First-principles data

| Formula | Symmetry | Theory | Result | measured |
|---|---|---|---|---|
| Ta4NiGe | #124 | r2SCAN | spin polarisation of the current, negative for the minority spin 0.0 %; lowest plasma frequency of any direction 2.03 eV; highest plasma frequency of any direction 3.19 eV; resistivity times mean free path 22.1 10⁻¹⁶ Ω m²; resistivity times mean free path, along the best axis 14.8 10⁻¹⁶ Ω m²; resistivity times mean free path, along the worst axis 29.2 10⁻¹⁶ Ω m² | - |
| AgCu2TaS4 | #111 | r²SCAN+rVV10 | bulk modulus 38 GPa | - |
| NaZnP | #194 | Boltzmann equation in r²SCAN | mean lattice thermal conductivity in r2SCAN at 300 K 4.19 W/(m K); ratio of the best direction's lattice thermal conductivity to the worst's at 300 K by the Boltzmann equation in r2SCAN 3.94; lattice thermal conductivity in its worst direction at 300 K by the Boltzmann equation in r2SCAN 1.42 W/(m K); mean width of the phonons, as a share of their frequency, at 300 K by the Boltzmann equation in r2SCAN 2.0 % | - |
| LiBeAs | #129 | r2SCAN | density 3.47 g/cm³; energy above competing phases -122 meV/atom; cohesive energy 3.33 eV/atom | density 3.41 g/cm³ (ZrSiS type, single crystal) |
| yttrium oxybromide | #12 | r²SCAN+D4 | holes' least distance to the next band, among the states near their edge 0.02 eV; hole mass in the lightest direction 0.63 mₑ; holes' distance to the next band at their edge 0.14 eV; mean hole mass within the layers 1.25 mₑ | - |
| Cs2AgYCl6 | #225 | r²SCAN+rVV10 | formation energy -2.23 eV/atom | - |
| OsAs2 | I4/mcm | r2SCAN | density 11.51 g/cm³; energy above competing phases 568 meV/atom; cohesive energy 4.33 eV/atom; states at Fermi level 0.44 per eV per atom | OsAs2 (loellingite, Pnnm): density 11.191 g/cm³ |
| KGaSi | #194 | r²SCAN+rVV10 | static dielectric constant 17.2 | - |
| SmPtSi | #109 | r2SCAN | root-mean-square Fermi velocity 4.44 10⁵ m/s | - |
| K4ZnP2 | #166 | r²SCAN+rVV10 | volume 33.5 Å³/atom | volume 34.53 Å³/atom (diffraction) |
| half-Heusler LiAlGe | - | r2SCAN | ratio of the best direction's lattice thermal conductivity to the worst's at 300 K by the Boltzmann equation in r2SCAN 1.00; lattice thermal conductivity in its worst direction at 300 K by the Boltzmann equation in r2SCAN 18.07 W/(m K); mean width of the phonons, as a share of their frequency, at 300 K by the Boltzmann equation in r2SCAN 0.9 %; lattice thermal conductivity in its best direction at 300 K by the Boltzmann equation in r2SCAN 18.07 W/(m K); free path beyond which half of the heat is carried at 300 K by the Boltzmann equation in r2SCAN 130.9 nm; mean lattice thermal conductivity with one isotope of each element at 300 K by the Boltzmann equation in r2SCAN 19.06 W/(m K) | - |
| tantalum dihydride | #225 | r2SCAN | density 13.24 g/cm³; energy above competing phases 45 meV/atom; cohesive energy 4.32 eV/atom; states at Fermi level 0.34 per eV per atom | - |